DFT results

Calculations on dinickel orthosilicate (Fd$\bar{3}$m) with DFT (PBE) yield a Ni spin moment of 1.56 μB. In experiments on Ni2SiO4 (Pnma), the ordered moment is 2.08 μB (for Ni, the larger of two sites' moments, at 2 K, by neutron diffraction, on a powder).
Calculations on cubic Laves phase HfCo$_{2}$ with vdW-DF3-opt2 yield a net magnetic moment μ of 0.19 μB/atom.
With CAM-B3LYP, we obtain for beta-gallium sesquioxide (on the r2SCAN structure) a calculated E$_{g}$ of 7.38 eV. Experimentally, it has a band gap of 4.8 eV.
With revPBE+D3, we obtain for zincblende beryllium selenide a calculated minimum direct band gap of 4.78 eV. Experiment gives BeSe (F-43m) a smallest direct gap of 5.5 eV (zincblende, direct gap at zone centre).
Calculations on CuAs2O4 (P42/mbc) with HSE06+D3 (remark: the highest of several in any direction) yield an ω$_{LO}$(q → 0) of 817 cm⁻¹.
With DD-RSH-CAM with spin-orbit coupling, we obtain for scheelite strontium tungsten oxide (on the r2SCAN structure) a calculated minimum direct band gap of 7.89 eV.
Calculations on CeN (Fm-3m) with revPBE+D3 yield a net magnetic moment μ of 0.12 μB/atom.
With LAK, we obtain for cubic Laves phase YRh$_{2}$ a formation energy from the elements of -0.72 eV atom⁻¹. Experimentally, YRh2 (Fd-3m) has a formation enthalpy of -196.2 kJ/mol (powder, direct synthesis calorimetry at 1473 K).
Calculations on SrCu2O2 (I41/amd) with PBE0 yield an a-axis length of 5.494 Å and a lattice parameter c of 9.795 Å. In the lab, it shows a = 5.48, c = 9.82 Å.
With optB86b-vdW, we obtain for lacunar spinel AlV$_{4}$S$_{8}$ (F$\bar{4}$3m) a V spin moment of 0.44 μB.
Calculations on Ba$_{3}$V$_{4}$O$_{13}$ (C2/c) with r2SCAN0 yield an electronic part of the relative permittivity (ε$_{el}$) of 3.07.
Calculations on Na$_{2}$In$_{2}$GeSe$_{6}$ (Cc) with DFT (r2SCAN) yield a formation energy from the elements of -0.85 eV atom⁻¹.